First-principles data

We ran PBEsol on InGa2BN4 in #156 and found that its atomic volume is 11 Å3/atom.

When cubic perovskite SrNbO3 in Pm-3m is calculated with PBE, the atomic volume is 13 Å3/atom. Experiment gives SrNbO3 (Pnma) a volume of 13.07 Å³/atom (diffraction).